Computed values

Within DFT-PBEsol, Ti4RhPd (P4/mmm) (-3% biaxial strain in the (001) plane, other dimensions held) (remark: without LO-TO splitting) is found to have a highest optical phonon frequency at Γ of 356 1/cm.
Within PET-OMAD-S (machine-learned potential), HgP2 (I4122) (remark: without LO-TO splitting) is found to have a highest optical phonon frequency at Γ of 451 1/cm.
Mg2ScSn (P4/mmm) (at a pressure of 2 GPa) was studied in BEEF-vdW (remark: without LO-TO splitting), where its highest optical phonon frequency at Γ equals 278 1/cm.
Br6GeNa2Sn (R3) was studied in HISS (remark: doubtful: the cell's symmetry or starting geometry may have kept it from a lower structure; without LO-TO splitting), where its highest optical phonon frequency at Γ equals 161 1/cm.
Within DFT-r2SCAN, Ga5PAsSb3 (R3m) (remark: without LO-TO splitting) is found to have a highest optical phonon frequency at Γ of 346 1/cm.
CdHgMgS4Zn (Pm) was studied in DFT-HSE06 (remark: without LO-TO splitting), where its highest optical phonon frequency at Γ equals 347 1/cm.
When CdS (F-43m) is measured, the highest zone-centre phonon is 246 cm⁻¹ (film, 4.1 nm, 100 K, in situ resonant Raman). cubic cadmium(II) sulfide (F-43m) (uniaxial strain ε = +0.8% along [111]) was studied in DFT (LDA) (remark: without LO-TO splitting), where its highest optical phonon frequency at Γ equals 245 1/cm.
Within SevenNet-0+D3(BJ) (machine-learned potential), S2Sb2Se (R-3m) (remark: without LO-TO splitting) is found to have a highest optical phonon frequency at Γ of 290 1/cm.
Within SevenNet-0 (machine-learned potential), CuPd2Pt (P4/mmm) (remark: without LO-TO splitting) is found to have a highest optical phonon frequency at Γ of 183 1/cm.
IrRhSnZn (F-43m) was studied in DFT-PBEsol (remark: without LO-TO splitting), where its highest optical phonon frequency at Γ equals 194 1/cm.
K2LiNaTe4Zn2 (C222) was studied in DFT-PBEsol (remark: without LO-TO splitting), where its highest optical phonon frequency at Γ equals 348 1/cm.
B4P2AsSb (Pmm2) (at 15 GPa) was studied in DFT-r2SCAN (remark: without LO-TO splitting), where its highest optical phonon frequency at Γ equals 819 1/cm.